| Crystal | Symmetry | Case | Theory | Remark | Result | measured |
|---|---|---|---|---|---|---|
| MgAgAs-type NiLuSb | - | - | PBE0 | - | theoretical band-gap energy 1.05 eV | - |
| Ge2BiGaS5 | P3m1 | 1.5 GPa | rev-vdW-DF2 | - | cell volume per atom 20.6 Å^3/atom | - |
| Zn-Al compound Zn2Al3 | C2/m | (100) biaxial strain, ε = -1% | MACE-MPA-0 (machine-learned potential) | - | cell volume per atom 16.1 Å^3/atom | - |
| rutile germanium dioxide | - | - | r2SCAN+D3(BJ)-ATM | - | cell volume per atom 9.3 Å^3/atom | volume 9.22 Å³/atom (diffraction) |
| tetragonal PbTiO3 | P4mm | at 16 GPa | GGA-PBEsol | doubtful | electron effective mass 0.63 mₑ | - |
| MnGeSb2TeSe4 | Cm | - | r²SCAN | - | cell volume per atom 27.0 Å^3/atom | - |
| WTaCN | Pmm2 | +3% strain along the [001] axis, no transverse cell relaxation | WC | - | average DOS within approximately ±0.2 eV of the Fermi level 0.102 states/eV per atom | - |
| MoSSe | - | sheet, -3% biaxial strain in its plane | GFN1-xTB (tight binding) | without LO-TO splitting | highest-frequency Γ mode without LO–TO splitting 388 cm⁻¹ | - |
| In2PAs | P3m1 | +2% biaxial strain in the (0001) plane | PET-OMat-S+D3(BJ) (machine-learned potential) | - | lowest zone-center optical phonon frequency (negative if imaginary) 29.78 cm⁻¹ | - |
| MgSO4 (magnesium sulfate) | Cmcm | +1.8% shear, axes [010] and [100] | PBE+D3(BJ) | - | electron effective mass 0.49 mₑ | - |
| Ni (nickel) | - | - | r²SCAN | - | average DOS within approximately ±0.2 eV of the Fermi level 1.264 states/eV per atom; mean Fermi speed 3.461 10⁵ m/s; spin polarisation in the vicinity of the Fermi level -77.62 %; highest spin moment of any atom 0.759 Bohr magnetons | ordered moment 0.6 μB (for Ni, reduced to saturation at 0 K) |
| ZnCdSSe | P3m1 | - | PET-OMAD-S (machine-learned potential) | - | cell volume per atom 23.5 Å^3/atom | - |
| CeAuSn | P63mc | +1% uniaxial strain along [0001] | GGA-PBEsol | - | a-axis lattice constant 4.723 Å; c-axis lattice parameter 7.477 Å; theoretical density 10.48 g/cm3; nearest-neighbor distance averaged over all atoms 2.889 Å; minimum distance from Ce to its nearest neighbors 3.058 Å; longest Ce–neighbour distance in the first coordination sphere 3.738 Å | unstrained CeAuSn (P63mc): a = 4.727, c = 7.716 Å (diffraction) |
| ordered MoS0.75Te1.25 | Cm | ε_[100] = -2.25%, uniaxial | LDA | doubtful: the gap is so narrow that the bands may be crossed or inverted | theoretical smallest valence-to-conduction band gap at the same k-point 0.265 eV | - |
| Sc5Al2N7 (scandium aluminum nitride) | C2/m | - | PET-OMat-S (machine-learned potential) | without LO-TO splitting | highest-frequency Γ mode without LO–TO splitting 685 cm⁻¹ | - |
| Mn3Co3Sn2 | P4mm | - | SevenNet-l3i5 (machine-learned potential) | not the ground state | Hill-averaged shear modulus GH 69.18 GPa; Hill Young's modulus EH 126.4 GPa; C11 120.1 GPa; C12 -1.32 GPa; C13 11.62 GPa; C33 54.50 GPa | - |
| WZrSe4 (tungsten zirconium selenide) | P-6m2 | in the WMoSe4 lattice | LDA | - | average DOS within approximately ±0.2 eV of the Fermi level 0.376 states/eV per atom | - |
| In2AlGaN4 (indium aluminum gallium nitride) | Cm | (100) biaxial strain, ε = -1% | PET-OMat-S (machine-learned potential) | - | energy difference ΔE with respect to the unstrained lattice 2.635 meV atom⁻¹; half-trace of the in-plane stress tensor (compression negative) -3.175 GPa | - |
| Al2InPAs2 | Imm2 | - | GGA-PBEsol | - | cell volume per atom 23.7 Å^3/atom | - |
| BaCaCd4Sb4 (barium calcium cadmium antimonide) | P2/m | ε_[010] = +1.5%, uniaxial | GGA-PBE | - | a-axis lattice constant 7.883 Å; lattice parameter b 4.879 Å; c-axis lattice parameter 8.236 Å; theoretical density 5.841 g/cm3; nearest-neighbor distance averaged over all atoms 3.006 Å; minimum distance from Ca to its nearest neighbors 3.313 Å | - |
| PtSi5C5Sn | P3m1 | +1.6% uniaxial strain along [1-100] | PET-OMat-S (machine-learned potential) | - | energy difference ΔE with respect to the unstrained lattice 2.779 meV atom⁻¹; tension-positive uniaxial stress 4.444 GPa | - |
| B1 lead selenide | - | 1 GPa | SevenNet-0 (machine-learned potential) | - | cell volume per atom 29.4 Å^3/atom | PbSe (Fm-3m) at ambient pressure: volume 28.45 Å³/atom (120 K, diffraction) |
| WHf2SiO8 | I-4m2 | - | GGA-PBEsol | doubtful: a missing or small moment may come from starting with too little spin, or none | E_form -2.72 eV per atom | - |
| ordered Si0.25Ge0.75O2 | Immm | (001) biaxial strain, ε = -3% | HSE06@PBE | - | theoretical band-gap energy 4.60 eV | - |
| NbV2Si6 (niobium vanadium silicide) | C222 | - | MACE-MPA-0 (machine-learned potential) | - | compression modulus 206 GPa | - |
| Fe-Pd-Pt-Ni compound Fe2PdPt3Ni2 | Pmmm | - | EAM (force field) | - | cell volume per atom 12.8 Å^3/atom | - |
| hexagonal close-packed vanadium | - | - | r²SCAN | - | theoretical density 6.184 g/cm3; nearest-neighbor distance averaged over all atoms 2.602 Å; a-axis lattice constant 2.602 Å; c-axis lattice parameter 4.666 Å; average nearest-neighbor distance at the 12-coordinate V site 2.688 Å | V (cubic, Im-3m): density 6110 kg/m³ (298 K) |
| TaNbS5 (tantalum niobium sulfide) | Imma | 1.5 GPa | GGA-PBE | - | a-axis lattice constant 4.816 Å; lattice parameter b 9.449 Å; c-axis lattice parameter 15.01 Å; theoretical density 4.221 g/cm3; nearest-neighbor distance averaged over all atoms 2.336 Å; minimum distance from Ta to its nearest neighbors 2.219 Å | - |
| MoNbSi2 (molybdenum niobium silicide) | R-3m | - | r²SCAN | - | cell volume per atom 16.2 Å^3/atom | - |
| ordered Sc0.5Ga0.5N | P3m1 | (11-20) biaxial strain, ε = +4.5% | MACE-MPA-0 (machine-learned potential) | - | cell volume per atom 13.9 Å^3/atom | - |
| ZnSnO2 (zinc tin oxide) | P4mm | 6 GPa | GLLB-SC | - | theoretical band-gap energy 1.57 eV | - |
| YSc2Al2N5 (yttrium scandium aluminum nitride) | R3m | - | MACE-MPA-0 (machine-learned potential) | - | Hill-averaged shear modulus GH 121.2 GPa; Hill Young's modulus EH 301.9 GPa; C11 379.3 GPa; C12 132.5 GPa; C13 85.53 GPa; C33 413.6 GPa | - |